First-principles data

crystal  space group  functional  result  measured
CsWCl₆  C2/c  r2SCAN+U  theoretical density 3.68 g/cm³; E_hull (compound itself excluded from the hull) -9 meV per atom  density = 3.82 g/cm³ (single crystal)
Rb₂NiO₃  C2/m  r2SCAN+U  theoretical density 4.03 g/cm³; E_hull (compound itself excluded from the hull) 62 meV per atom  -
β-K2Te2  P63/mmc  r2SCAN+rVV10  theoretical density 3.41 g/cm³; E_hull (compound itself excluded from the hull) 17 meV per atom; cohesion energy 2.71 eV/atom  -
La2CuNiO6  R-3  DFT (r2SCAN)  formation energy per atom -2.38 eV/atom  -
ordered Cs₂CdTe₀.₅Se₁.₅  Cm  r2SCAN+rVV10  theoretical density 4.71 g/cm³; E_hull (compound itself excluded from the hull) 6 meV per atom; cohesion energy 2.83 eV/atom  -
Cu3AlS4  P-43m  r2SCAN+rVV10  net spin moment 0.00 Bohr magnetons per atom  -
BeMnSiO₄  I4̄  DFT-PBE  maximum atomic magnetic moment μ_max 4.05 Bohr magnetons; magnetic polarization J 0.00 T; lowest energy among non-FM spin configurations, referenced to FM -14.2 meV per magnetic atom  -
Mg₇Bi  Fm3̄m  r2SCAN+rVV10  formation energy per atom -0.04 eV/atom  -
Ca₂ZnSi₃  Fmmm  DFT (r2SCAN)  calculated band-gap energy 0.00 eV  -
Li4Ge  I4/m  derived from the RPA on formation and cohesion (on PBEsol's orbitals)  random-phase approximation (RPA) formation energy E_f normalized per Li atom -0.40 eV  -
CaSn₂F₆  Ibam  DFT-PBE  V/N 18.7 A^3/atom  CaSn2F6 (P-1): volume = 16.73 Å³/atom (diffraction)
AgBi₂VO₆  Cm  DFT (r2SCAN)  V/N 15.1 A^3/atom  -
Ce₃Co₈P₆  Amm2  DFT (r2SCAN)  V/N 13.9 A^3/atom  -
Cu₂MgS₂  C2  DFT (r2SCAN)  theoretical density 3.82 g/cm³; E_hull (compound itself excluded from the hull) 93 meV per atom; cohesion energy 3.79 eV/atom  -
RbIO₄  I4₁/a  r2SCAN+rVV10  V/N 18.3 A^3/atom  volume = 19.04 Å³/atom (diffraction)
CsFe(SO₄)₂  P3̄  r2SCANh  net spin moment 0.00 Bohr magnetons per atom  -